Computed values

We ran optB88-vdW on Ta₅Mn (space group Cmmm) and found that its density of states within about 0.2 eV of the Fermi energy is 1.007 states/eV per atom.
We ran PET-MAD-S 1.6 (machine-learned potential) on NbAuGa (space group P6̄m2) and found that its second-order elastic constant C44 is 74.24 GPa, its highest zone-center phonon frequency of the computed cell is 217.8 cm⁻¹, its Hill-averaged Poisson ratio is 0.347, its isotropic aggregate VP is 4.558 km/s, its transverse sound velocity vt of the polycrystalline aggregate is 2.205 km/s and its θD from elastic constants is 288.4 K.
Measurements on ZnTe (F-43m) find a shear modulus of 23.4 GPa and a Young's modulus of 61.1 GPa. When ZnTe (space group R-3m) is calculated with PET-OMAD-S+D3(BJ) (machine-learned potential), the G_VRH is 21.10 GPa, the Young's modulus E in the Hill approximation is 52.74 GPa, the second-order elastic constant C11 is 85.29 GPa, the second-order elastic constant C12 is 27.31 GPa, the second-order elastic constant C13 is 14.19 GPa and the second-order elastic constant C33 is 49.39 GPa.
We ran r²SCAN on zinc sulfide (space group P6₃mc) (+2% equibiaxial strain in (0001)) and found that its energy difference ΔE with respect to the unstrained lattice is 7.640 meV atom⁻¹ and its direction-averaged in-plane stress σip (positive for tension) is 3.151 GPa.
We ran GGA-PBEsol on AgCuO₂ (space group P2₁/c) (+5.4% [100]/[010] shear strain) and found that its energy difference ΔE with respect to the unstrained lattice is 4.368 meV atom⁻¹ and its shear stress τ is 2.271 GPa.
We ran HSE on Ag₂SnSTe₂ (space group P3m1) and found that its density of states within about 0.2 eV of the Fermi energy is 0.509 states/eV per atom.
We ran r²SCAN on NiAgCuAl (space group Pmmm) (+3% equibiaxial strain in (001)) (remark: doubtful) and found that its energy difference ΔE with respect to the unstrained lattice is 13.66 meV atom⁻¹.
We ran DFT-LDA on SiBi₄Te₇ (space group P3̄m1) (-0.75% equibiaxial strain in (0001)) and found that its calculated minimum direct band gap is 0.514 eV.